Simulation summary

compound  symmetry  system  method  remark  result  experiment
BaLuTe2F  P4/mmm  -  r2SCAN meta-GGA  -  VRH shear modulus G 29.66 GPa; aggregate Young's modulus Y (VRH) 74.42 GPa; elastic constant C11 106.8 GPa; elastic constant C12 25.83 GPa; elastic constant C13 12.91 GPa  -
Cr2Ga5Ti  No. 139  -  PET-OMat-S (machine-learned potential)  not the ground state  lowest q = 0 optical phonon frequency ν_opt (minus sign if imaginary) 100.6 cm-1  -
LiMgPdSn-type CoFeGaMn  -  -  r2SCAN meta-GGA  -  calculated VBM–CBM gap 0.0 eV  -
BeCd3S4  No. 121  -  r2SCAN meta-GGA  -  V/N 22 Å³ per atom  -
beryllium monoxide  No. 136  ε_biax = +2% in the (100) plane  mBEEF  -  electron effective mass m* 0.58 m_e  -
Co2HfSc2Zr2  No. 1  uniaxially strained by -2% along [100]  r2SCAN meta-GGA  -  calculated VBM–CBM gap 0.0 eV  -
rock-salt rubidium fluoride  -  uniaxially strained by +2% along [001]  GW (G₀W₀@PBE)  -  calculated smallest direct gap 9.105 eV  unstrained RbF (Fm-3m): optical gap = 9.5 eV (lowest absorption peak)
PtRhScSn  No. 119  ε_biax = +1.5% in the (110) plane  r2SCAN meta-GGA  -  V/N 17 Å³ per atom  -
Au4Nb3  No. 139  -  GGA-PBEsol  -  V/N 17 Å³ per atom  -
C9H4Cl3IO  P-1  at 1.5 GPa  rVV10  -  hole conductivity effective mass (directional harmonic mean) 2.351 m_e  -
NaBa2O6Br  Fm-3m  -  PBEsol+D3(BJ)  -  ΔHf -1.6 eV per atom  -
NiAs-type niobium(II) sulfide  No. 194  uniaxial strain ∥ [11-20]: -2.25%, transverse dimensions constant  rMGGAC  -  D(E) averaged from about 0.2 eV below to about 0.2 eV above EF 0.633 states/eV per atom; mean magnitude of the group velocity on the Fermi surface 5.711 10⁵ m/s  -
Bi2S2Se  R-3m  -  rMS-RPBEl  -  electron effective mass m* 0.19 m_e  -
In4P4SeZn  No. 160  -  GGA-PBEsol  -  electron effective mass m* 0.05 m_e  -
Au2In5SbSn  No. 44  -  PET-OMat-S (machine-learned potential)  doubtful: it relaxed to a cell whose proportions differ from the given one's by over 8%  B0 42 GPa  -
Cu3La2PtY2  No. 8  -  HSE06 hybrid DFT  -  D(E) averaged from about 0.4 eV below to about 0.4 eV above EF 0.693 states/eV per atom  -